Simulation summary

Q: What does r²SCAN give for La₂Rh₂Cd in P4/mbm?
A: The V/N is 23.3 Å3/atom.

Task: estimate the r2SCAN+U result for Er₂CoPa₄O₁₄ in C2/m.
Answer: V/N 12.5 Å3/atom

Q: What does vdW-DF-cx give for TiAs₂SeS₄ in C2?
A: The V/N is 21.7 Å3/atom.

Q: What does rev-vdW-DF2 give for SbS₂ClF₆ in Cm?
A: The V/N is 20.1 Å3/atom.

Q: What does r2SCAN+rVV10 give for K₂TlTaTe₄ in I-42m?
A: The V/N is 36.9 Å3/atom.

Task: estimate the r²SCAN result for BaTaPN₄ in I-4.
Answer: V/N 17.7 Å3/atom

Q: What does GGA-PBE give for LuCo₂Ge₂ in I4/mmm?
A: The V/N is 15.4 Å3/atom.

Q: What does r²SCAN give for U2O5 in R3m?
A: The V/N is 12.4 Å3/atom.
In experiments on U2O5 (Pnma), the volume is 16.04 Å³/atom (diffraction).

Q: What does GGA-PBE give for hollandite TiO2 in I4/m?
A: The V/N is 13.2 Å3/atom.
In the lab, TiO2 (P42/mnm) shows a volume of 10.39 Å³/atom (diffraction).

Task: estimate the GGA-PBE result for Ti₆CoIr in Pm-3.
Answer: V/N 15.3 Å3/atom

Q: What does r2SCAN+U give for Cs₃CoO₃(O₂) in C2/m?
A: The V/N is 22.4 Å3/atom.

Task: estimate the r2SCAN+rVV10 result for La₆PdI₁₀ in P-3m1.
Answer: V/N 39.0 Å3/atom